Calculated properties

## La₆O₆SeS₂ in P-31m, at the lattice parameters of Yb₆O₆SeS₂
r2SCAN50 results
calculated minimum direct band gap: 6.854 eV

## TaAu₃ in Pmmn
r2SCAN results
average volume per atom: 17.2 Å3/atom

## PbSeS in P4/mbm
LDA results
electronic DOS in a window of about ±0.4 eV centered on the Fermi energy: 0.099 states/eV per atom

## SrPtMnGe₂ in I-4m2
LDA results
remark: doubtful
average volume per atom: 18.0 Å3/atom

## SnSe in Pm-3m
r2SCAN results
average volume per atom: 24.7 Å3/atom
experiment: SnSe (Fm-3m): volume = 27.27 Å³/atom (diffraction)

## Fe₂Pd₂Ni₃ in C2/m
SOGGA results
magnetization M: 1.18 μB per atom

## Ti₂Co₅NiAl₄ in I4/mmm, [001] axis strained uniaxially by +0.5%
r2SCAN results
average strain perpendicular to the loading direction: -0.187 %

## FeSnPb in Ima2, FM spin arrangement
BLYP results
remark: doubtful: it includes the strain energy of another functional's geometry
enthalpy of formation: 0.33 eV per atom

## MgPb₂SnS₄ in C2/m
PBEsol results
bulk modulus K: 61 GPa

## BaMgCu₂P₂ in P-3m1
SevenNet-0 (machine-learned potential) results
shear modulus (VRH average): 23.18 GPa
VRH Young's modulus: 63.45 GPa
C11: 130.6 GPa
C12: 70.53 GPa
C13: 64.11 GPa
C33: 87.85 GPa

## ZrZnPbAl in Pmmm, -2.4% biaxial strain in the (001) plane, other dimensions held
PBEsol results
remark: doubtful
mean Fermi velocity ⟨v_F⟩: 5.815 10⁵ m/s

## Sc₃AuO₆ in P-1
MACE-MPA-0 (machine-learned potential) results
lowest optical phonon frequency at Γ (imaginary shown as negative): 118.5 cm^-1

## KSrCO₃F in P-6m2, (0001) in-plane biaxial strain of -1%
PBEsol results
ε_⊥ (normal to the (0001) plane): 0.371 %

## CaYB₂S₆ in R-3, under an applied pressure of 1.5 GPa
PBEsol results
average volume per atom: 21.5 Å3/atom

## CaAgAuSiTe3Se in P1
WC results
hole effective mass m_h* harmonically averaged over directions: 0.567 m₀

## Zn₂Ni₁₂CuAg in Cmmm, (001) in-plane biaxial strain of -1.5%
PBEsol results
lattice parameter a: 6.890 Å
cell parameter along the b axis: 9.952 Å
unit-cell parameter c: 5.098 Å
ρ: 9.562 g/cc
average distance from each atom to its closest neighbor: 2.416 Å
smallest first-neighbour distance of nickel: 2.384 Å